DFT results

Compound  Space group  Case  Theory  Remark  Result  observed
WReAl2  Pmma  -  DFT (r2SCAN)  -  volumetric mass density 12.00 g/cc; decomposition energy ΔEd (compound minus competing phases) 18 meV/atom; E_coh per atom 5.95 eV per atom; DOS at EF 0.22 per eV per atom  -
ScFe2Si2  I4/mmm  -  DFT (r2SCAN)  -  elastic shear modulus 62 GPa; E 162 GPa  -
MnFeSiN₃  C2  -  DFT (r2SCAN)  -  decomposition energy ΔEd (compound minus competing phases) 22 meV/atom  -
rock-salt MnO  Fm-3m  u: 8.0, double counting: following, kelvin: 600  PBEsol+DMFT at 600 K with U = 8 eV, paramagnetic  -  calculated paramagnetic-phase band gap from dynamical mean-field theory 3.3 eV; largest long-lived local moment along one axis in paramagnetic DMFT 4.9 μ_B; largest instantaneous local magnetic moment along one axis from DMFT 4.88 μ_B  MnO (manganosite, Fm-3m): band gap 3.6 eV
CuMg₂AlSe₄  Pmn2₁  -  DFT (r2SCAN)  -  calculated bandgap 2.02 eV  -
Li₃LaP₂  P3̄m1  -  DFT (r2SCAN)  -  net spin moment 0.00 μB/atom  -
CdMnCr4S8  F-43m  -  DFT (r2SCAN)  -  V/N 18.9 Å3/atom  -
Cs3Gd2Cl9  P-3m1  -  r²SCAN+rVV10  the magnetic order is undecided  maximum on-site magnetic moment 6.93 μ_B; Js 0.00 T; E(lowest non-FM order) − E(FM) 0.0 meV per magnetic atom  -
PdF2  I41/amd  -  hybrid DFT (HSE06)  -  net spin moment 0.00 μB/atom  -
LuHfHO3  P-1  -  hybrid DFT (HSE06)  -  calculated bandgap 5.14 eV  -
LiEuF3  P63/m  -  r²SCAN+U, with Eu²⁺ and U = 5 eV  -  lowest-lying empty 4f level position calculated with r2SCAN + Hubbard U 15.0 eV; r2SCAN+U energy of the highest occupied 4f state 4.0 eV  -
CsSnBi  Pnma  -  DFT-PBE  -  volumetric mass density 5.65 g/cc; decomposition energy ΔEd (compound minus competing phases) 2 meV/atom; E_coh per atom 2.43 eV per atom; DOS at EF 0.15 per eV per atom  -
CaTa2O6  Pmc21  gap: HSE06, wavelength: 589, thickness: 500  r²SCAN with independent particles and HSE06's gap, at 589 nm  -  refractive index n at 589 nm (below the direct band gap) 2.13; refractive-index anisotropy Δn at 589 nm (when below the direct energy gap) 0.021  -
MgSiO3  R-3c  -  DFT-PBE  -  ΔEf -2.54 eV per atom  MgSiO3 (enstatite, Pbca): formation enthalpy -1548.9 kJ/mol, or -3.2107 eV/atom (298 K)
MnIrGa  P3m1  -  DFT-PBE  -  maximum on-site magnetic moment 3.21 μ_B; Js 0.00 T; unsigned degree of spin polarisation at EF 0.0 %; E(lowest non-FM order) − E(FM) -113 meV per magnetic atom  -
Tl₂Ba₃Se₄  P3̄m1  -  r²SCAN+rVV10  -  net spin moment 0.00 μB/atom  -
KFe₂F₇  I4/mmm  -  DFT (r2SCAN)  -  V/N 12.1 Å3/atom  -
SrB2O4  Aea2  -  r²SCAN+rVV10  -  V/N 12.1 Å3/atom  SrB2O4 (Pbcn): volume 12.26 Å³/atom (293 K, diffraction)
CsLi2BP2  I4/mmm  -  r²SCAN+rVV10  -  V/N 22.0 Å3/atom  -
CaMgP₂Se₆  R3̄  -  r²SCAN+rVV10  -  net spin moment 0.00 μB/atom  -
Rb₂AgSb  Cmcm  -  DFT (r2SCAN)  -  net spin moment 0.00 μB/atom  -
CsLu₂O₃(OH)  I4mm  -  r²SCAN+rVV10  -  V/N 17.2 Å3/atom  -
Al2VO4  Imma  -  hybrid DFT (HSE06)  -  ΔEf -2.93 eV per atom  -
LiLuGe₂O₆  P3̄1c  -  DFT (r2SCAN)  -  net spin moment 0.00 μB/atom  -
K₂MgPb  Cmcm  -  DFT (r2SCAN)  -  ΔEf -0.24 eV per atom  -
Cs2SnSbAs  Ima2  -  DFT (r2SCAN)  -  ΔEf -0.55 eV per atom  -
NaLiFe₂Se₄  I4̄  -  r²SCAN+rVV10  -  maximum on-site magnetic moment 3.48 μ_B; Js 0.00 T; E(lowest non-FM order) − E(FM) -457.5 meV per magnetic atom  -
NiGaF₆  P1̄  element: Ni  PBEsol+U+V (U and V by linear response)  -  largest atomic magnetic moment from PBEsol+U+V 0.98 μ_B  -
MgBeZnAs2  P3m1  -  DFT (r2SCAN)  -  net spin moment 0.00 μB/atom  -
BrF  Cmc2₁  -  diffusion Monte Carlo on cohesion (with LDA's fixed nodes, against r²SCAN+rVV10)  -  cohesive energy correction ΔE_coh from diffusion quantum Monte Carlo -0.16 eV per atom  -
Na₄MgSi₂Se₆  C2  -  DFT (r2SCAN)  -  ΔEf -1.13 eV per atom  -
BiIrTe  P2₁3  -  r²SCAN+rVV10  -  calculated bandgap 0.70 eV  -